NiCu3 (space group #65) by EAM (force field) (remark: doubtful: it relaxed to a cell whose proportions differ from the given one's by over 8%) → volume per atom 12.2 A^3/atom
Sc5In2N7 (space group #139), -0.75% isotropic strain within the (001) plane by PET-OMat-S (machine-learned potential) → volume per atom 11.9 A^3/atom
ordered Ga1.5Al1.5N2As (space group #25) by PET-MAD-S 1.6 (machine-learned potential) → volume per atom 14.1 A^3/atom
PbC (space group #187) by PET-MAD-S 1.6 (machine-learned potential) → volume per atom 17.0 A^3/atom
ordered Sc0.5Al0.5N (space group #12) by GGA-PBEsol → volume per atom 9.9 A^3/atom
Rh2CdGe3 (space group #42) by AM05 → volume per atom 16.2 A^3/atom
ordered InTe0.5S0.5 (space group #69) by PET-MAD-S 1.6 (machine-learned potential) → volume per atom 30.0 A^3/atom
B2 HfCo (space group #221) by GGA-PBEsol (remark: not the ground state) → volume per atom 15.0 A^3/atom [expt.: volume = 15.84 Å³/atom (diffraction)]